Simulation summary

## WMoSe₄ (P6̄m2)
DFT-LDA results
computed band gap: 0.74 eV
expt.: Mo0.5W0.5Se2 (monolayer, P63/mmc): optical gap = 1.57 eV (monolayer, 300 K, photoluminescence)

## Mo₃TlN (Pm3̄m)
r²SCAN results
volume: 14.6 Å³/atom

## SnSiO₄ (Cmmm), +0.5% [001] uniaxial strain
rigid-ion Morse (force field) results
volume: 10.1 Å³/atom

## Mg3Se2Te (P63mc)
GGA-PBE results
mean electron mass: 0.18 m_e

## Sr₂HfTiO₆ (Amm2), [001]–[100] shear strain: +4.5%
r²SCAN results
mean electron mass: 1.93 m_e

## Cu3Au2Ag3Sn4 (P2/m)
GGA-PBE results
density: 9.833 g/cm³
mean distance to the nearest neighbour: 2.712 Å
lattice constant a: 7.072 Å
lattice constant b: 4.012 Å
lattice constant c: 8.724 Å
β of the conventional cell: 109.3 °

## Ga3AlP2As2 (Cm)
PET-MAD-S 1.6 (machine-learned potential) results
energy of formation: -0.52 eV/atom

## Cr₄ZnSiC₂ (P6̄m2)
r²SCAN results
density of states within about 0.2 eV of the Fermi level: 0.587 states/eV per atom

## L10 FePd (P4/mmm), spins ferromagnetic
SCAN results
remark: doubtful: it includes the strain energy of another functional's geometry
energy of formation: -0.20 eV/atom

## VMo3S6Se2 (Pm)
PBE+D3(BJ) results
mean distance from the V site to its 6 nearest neighbours: 2.383 Å

## CaZn₂O₃ (R3), at 5 GPa
GGA-PBEsol results
lattice constant a: 5.774 Å
lattice constant c: 15.98 Å
density: 4.726 g/cm³
mean distance to the nearest neighbour: 1.981 Å
mean distance from the Ca site to its 4 nearest neighbours: 2.180 Å

## CuAlTi2O6 (R3), -2.25% biaxial strain in the (0001) plane
r²SCAN results
lowest optical phonon at the zone centre (negative if imaginary): 104.3 cm⁻¹

## GdGaO₃ (R3c)
DFT-LDA results
net moment: 1.40 μB/atom

## CuTlO₂ (R3̄m), at 6 GPa
PET-OMat-S (machine-learned potential) results
volume: 13.3 Å³/atom

## ZrReS₄ (P6̄m2), (0001) in-plane biaxial strain of -0.5%
PBE+D3(BJ) results
density of states within about 0.2 eV of the Fermi level: 0.602 states/eV per atom
energy relative to the unstrained cell: 0.850 meV/atom
mean in-plane stress, positive in tension: -1.177 GPa

## CaAl2Si2-type BaCd₂As₂
GGA-PBE results
shear modulus (Hill average): 26.06 GPa
Young's modulus (Hill average): 65.45 GPa
elastic constant C11: 85.53 GPa
elastic constant C12: 25.71 GPa
elastic constant C13: 25.60 GPa
elastic constant C33: 77.23 GPa

## V₂Ni₂Pb (Pmc2₁)
GGA-PBE results
net moment: 0.00 μB/atom

## InGaO₃ (R3c), under uniaxial strain of +1.6% in the [112̄0] direction, other dimensions fixed
SevenNet-l3i5 (machine-learned potential) results
energy relative to the unstrained cell: 2.608 meV/atom
uniaxial stress, positive in tension: 4.482 GPa

## orthorhombic tridymite (SiO2) (C2221), -2% biaxial strain in the (001) plane
GGA-PBEsol results
lattice constant a: 4.901 Å
lattice constant b: 8.698 Å
lattice constant c: 8.323 Å
density: 2.250 g/cm³
mean distance to the nearest neighbour: 1.615 Å
shortest distance from O to its first shell of neighbours: 1.610 Å
expt.: SiO2 (C2221): a = 5.034, b = 8.755, c = 8.212 Å (diffraction, on the paper's own axes); unstrained SiO2 (α-tridymite, C2221): density = 2.26 g/cm³ (natural mineral)

## In₃GaSe₃S (P3m1)
GW (G₀W₀@PBEsol) results
computed band gap: 1.00 eV

## BaCaTi2O6 (P4mm), +1% uniaxial strain along [110]
GGA-PBE results
lattice constant a: 3.929 Å
lattice constant c: 8.333 Å
density: 4.766 g/cm³
mean distance to the nearest neighbour: 2.044 Å
shortest distance from Ca to its first shell of neighbours: 2.519 Å
longest distance from Ca to its first shell of neighbours: 2.805 Å

## Cu3Au-type Ni₃Pt
TPSS results
energy of formation: -0.06 eV/atom

## HgZnSTe (P4̄m2)
revPBE results
computed band gap: 0.00 eV

## CsAuBr₂Cl (Cm), (100) in-plane biaxial strain of +1%
GGA-PBEsol results
longest distance from Cs to its first shell of neighbours: 3.930 Å
strain normal to the (100) plane: -0.977 %